| crystal | space group | functional | result | experiment |
|---|---|---|---|---|
| Cs2BaSrI6 | P21/m, No. 11 | HSE06 | calculated smallest direct band-gap energy E_g,dir 4.48 eV | - |
| CaSeO3 | P41, No. 76 | HSE06 | calculated smallest direct band-gap energy E_g,dir 5.45 eV | - |
| SnGeSe2 | Pmn21, No. 31 | HSE06 | calculated smallest direct band-gap energy E_g,dir 1.40 eV | - |
| Li7Cr3O10 | Fddd, No. 70 | r2SCAN | calculated smallest direct band-gap energy E_g,dir 0.43 eV | - |
| Zn2NCl | Pna21, No. 33 | HSE06 | calculated smallest direct band-gap energy E_g,dir 3.54 eV | band gap = 3.21 eV |
| VReCl6 | P312, No. 149 | r2SCAN+U | calculated smallest direct band-gap energy E_g,dir 1.29 eV | - |
| KLiCdS2 | I-4m2, No. 119 | HSEsol | calculated smallest direct band-gap energy E_g,dir 2.91 eV; ρ 3.27 g cm⁻³; energy relative to competing phases 15 meV atom⁻¹ | - |
| Zr2SiN3Cl3 | P31m, No. 157 | HSE06 | calculated smallest direct band-gap energy E_g,dir 3.09 eV | - |
| glaserite-type K3YbV2O8 | - | r2SCAN | calculated smallest direct band-gap energy E_g,dir 1.06 eV | - |
| PoI2 | C2/m, No. 12 | HSE06 | calculated smallest direct band-gap energy E_g,dir 0.70 eV | - |
| Ra2BiPaO6 | C2/m, No. 12 | HSE06 | calculated smallest direct band-gap energy E_g,dir 4.02 eV | - |
| Cs2YAlF6 | R3m, No. 160 | r2SCAN | calculated smallest direct band-gap energy E_g,dir 2.76 eV | - |